Simulation summary

VNiSi in P6$_3$/mmc, hexagonal by hybrid DFT (HSE06) => DOS within ~0.2 eV of E$_F$ 0.466 states/eV per atom, VRH shear modulus G 79.74 GPa, VRH-averaged elastic modulus E 214.1 GPa, relative energy vs. the Pnma polymorph 96.06 meV atom⁻¹, ν$_{VRH}$ 0.342, polycrystalline longitudinal sound velocity 7.142 km/s
LiVSe2 in R3m, +0.75% biaxial strain in the (0001) plane by mBJ => electron effective mass 0.95 m_e
Fe$_2$Pt$_3$Ni$_7$ in C2/m, monoclinic by SOGGA => DOS within ~0.4 eV of E$_F$ 1.118 states/eV per atom, near-E$_F$ spin polarization -47.79 %, largest on-site spin moment 2.981 Bohr magnetons
Cs2SeI6 in Fm-3m by DD-RSH-CAM => calculated E$_g$ (direct) 2.235 eV
NaCa$_2$GaO$_4$ in I$\bar{4}$2m, tetragonal by DFT-PBEsol (remark: without LO-TO splitting) => highest phonon wavenumber at q = 0 (without LO–TO splitting) 603 cm-1
PtFe in R$\bar{3}$m, rhombohedral by EAM (force field) => bulk modulus K 205 GPa [measured: PtFe (L1_0 tetragonal, P4/mmm): bulk modulus = 231 GPa (300 K, high-pressure synchrotron powder XRD)]
triclinic CuWO$_4$ in P$\bar{1}$, triclinic, +2.4% biaxial strain parallel to (001), zero out-of-plane strain by DFT (r2SCAN) => average nearest-neighbor distance ⟨d$_{NN}$⟩ 1.870 Å, min. W–1NN distance 1.792 Å, largest W–ligand distance in the first coordination shell 2.202 Å
HfTe$_2$ in P6$_3$mc, hexagonal, +1.6% biaxial strain parallel to (0001), zero out-of-plane strain by r2SCAN+D3(BJ) => average nearest-neighbor distance ⟨d$_{NN}$⟩ 2.892 Å, min. Hf–1NN distance 2.890 Å, largest Hf–ligand distance in the first coordination shell 2.895 Å
Ru$_4$CuAl$_5$ in P4/mmm, tetragonal by PET-OMAD-S (machine-learned potential) => volume 13 Å³/atom
LiPAsN in I212121 by DFT (r2SCAN) => volume 14 Å³/atom
NbRe$_2$S$_2$Se$_4$ in P3m1, trigonal by r2SCAN+D3(BJ) => formation energy from the elements -0.5 eV/atom
Sb$_2$S$_3$, 2D sheet, uniaxial strain ε$_{xx}$ = +0.8%, x ∥ shortest lattice vector by DFT-PBEsol => ΔE vs. the undeformed cell 0.367 meV atom⁻¹, σ$_{2D}$ (uniaxial, tensile positive) 0.349 N/m
MnFe$_3$Si$_4$ in R3, rhombohedral by DFT-PBEsol => DOS within ~0.2 eV of E$_F$ 0.784 states/eV per atom, near-E$_F$ spin polarization -21.00 %
SrTa$_2$O$_6$ in P$\bar{3}$1m, trigonal, +1.2% (10$\bar{1}$0) biaxial strain by GLLB-SC (remark: doubtful) => electron effective mass 1.99 m_e
Ta$_2$Ni$_2$Al in P4/mbm, tetragonal by EAM (force field) => wavenumber of the lowest-lying optical phonon at the Brillouin zone centre (negative if imaginary) 79.90 cm-1
Fe$_5$Si in P$\bar{3}$m1, trigonal by WC => formation energy from the elements -0.2 eV/atom
Nb$_4$InGaC$_2$ in P$\bar{6}$m2, hexagonal by DFT (r2SCAN) => volume 15 Å³/atom
ReSTe in F$\bar{4}$3m, cubic by DFT (r2SCAN) => bulk modulus K 80 GPa
C$_2$H$_8$FN$_4$O$_4$P in Cc, monoclinic, -1.6% strain applied along the [001] axis by rVV10 => ΔE vs. the undeformed cell 0.098 meV atom⁻¹, applied uniaxial stress (σ > 0 for tension) -0.305 GPa
Nb$_2$Ta$_2$S$_7$Te in Pm, monoclinic by rVV10 => formation energy from the elements -1.1 eV/atom
MoCo$_2$Ni in P4/mmm, tetragonal by DFT-PBEsol => bulk modulus K 280 GPa
hexagonal Y$_2$O$_3$ in P$\bar{3}$m1, trigonal, -3.6% strain applied along the [1$\bar{1}$00] axis by hybrid DFT (HSE06) => average Poisson strain 1.769 %
FePd$_5$Sb in P4/mmm, tetragonal by DFT-PBEsol => volume 16 Å³/atom
Pb$_3$GeSe$_4$ in I4/mmm, tetragonal by evGW@r2SCAN => photon energy at which the absorption coefficient reaches 10 μm⁻¹ 1.494 eV, reflectivity R(λ = 589 nm) 52.42 %, RI at 589 nm 5.629, imaginary part of the refractive index at 589 nm 1.839, RI at 193 nm 0.774, imaginary part of the refractive index at 193 nm 1.566
SrNi$_3$O$_4$ in Cmmm, orthorhombic by WC => magnetic moment 0.3 Bohr magnetons per atom
CaScZn$_2$Ge$_2$ in P$\bar{3}$m1, trigonal by DFT-PBEsol => volume 19 Å³/atom
Hf$_2$VSi$_2$ in P4/mbm, tetragonal by SCAN => reflectivity R(λ = 589 nm) 51.01 %, RI at 589 nm 3.333, imaginary part of the refractive index at 589 nm 2.905, RI at 193 nm 2.253, imaginary part of the refractive index at 193 nm 2.373
SrTaO$_2$ in C2/m, monoclinic by hybrid DFT (HSE06) (remark: doubtful: it includes the strain energy of another functional's geometry) => formation energy from the elements -1.8 eV/atom
C$_{18}$H$_{10}$S$_4$ in P$\bar{1}$, triclinic by HSE06+D3 => calculated E$_g$ (direct) 1.844 eV
SrNi$_4$O$_8$ in R$\bar{3}$m, rhombohedral by DFT-PBEsol => DOS within ~0.4 eV of E$_F$ 0.658 states/eV per atom, near-E$_F$ spin polarization 45.25 %, largest on-site spin moment 0.922 Bohr magnetons
Fe$_2$Au$_5$Si in Pbam, orthorhombic by DFT-PBEsol (remark: not the ground state) => volume 15 Å³/atom
Al$_4$GaN$_5$ in I$\bar{4}$, tetragonal by PBEsol+D3 => hole eff. mass (directional harmonic avg.) 0.642 m_e